Crystal & Symmetry & System & Method & Remark & Result & lab value \\
\hline
In$_{3}$SbBi$_{2}$ & No. 25 & - & DFT (PBEsol) & - & formation energy -0.01 eV atom⁻¹ & - \\
CuCr4VS8 & F-43m & - & SevenNet-l3i5 (machine-learned potential) & not the ground state & polycrystalline P-wave velocity 5.927 km/s; aggregate shear-wave velocity V$_{S}$ 2.990 km/s; Debye temperature Θ$_{D}$ from the average sound velocity 382.3 K & - \\
La2PtO4 & I4/mmm & - & SCAN & doubtful & N(E) within ~0.2 eV of E$_{F}$ 0.160 states/eV per atom & - \\
Al2TeSe & - & sheet & DFT (PBEsol) & doubtful & electron affinity χ 3.87 eV & - \\
nickel sulfide (NiS) & No. 225 & +1.5% uniaxial strain along [111] & PET-OMat-S (machine-learned potential) & - & atomic volume 13.2 Å^3/atom & unstrained NiS (R3m): volume 14.02 Å³/atom (diffraction) \\
ordered Si$_{0.5}$Ge$_{0.5}$ & No. 187 & - & DFT (r2SCAN) & - & calculated smallest direct gap 0.818 eV & - \\
Li8SiGeO8 & Amm2 & -0.5% uniaxial strain along [010] & rigid-ion Morse (force field) & - & strain-induced change in total energy 0.088 meV atom⁻¹; uniaxial normal stress (compression negative) -0.592 GPa & - \\
Si5C3 & R3m & - & PBE+D3(BJ) & - & N(E) within ~0.2 eV of E$_{F}$ 0.289 states/eV per atom & - \\
Ga$_{3}$PAs$_{2}$ & No. 44 & - & PBE+D3 & - & calculated band gap 0.69 eV & - \\
In$_{3}$GaTe$_{2}$Se$_{2}$ & No. 156 & - & PBE+D3(BJ) & - & Voigt–Reuss–Hill shear modulus 14.80 GPa; Hill Young's modulus E$_{H}$ 37.27 GPa; elastic modulus C$_{11}$ 60.98 GPa; elastic modulus C$_{12}$ 19.19 GPa; elastic modulus C$_{13}$ 12.50 GPa & - \\
B$_{6}$N$_{5}$P & No. 155 & at 2 GPa & rev-vdW-DF2 & - & atomic volume 9.8 Å^3/atom & - \\
GeSi5N8 & I-4 & - & PET-OMat-S (machine-learned potential) & - & formation energy -0.89 eV atom⁻¹ & - \\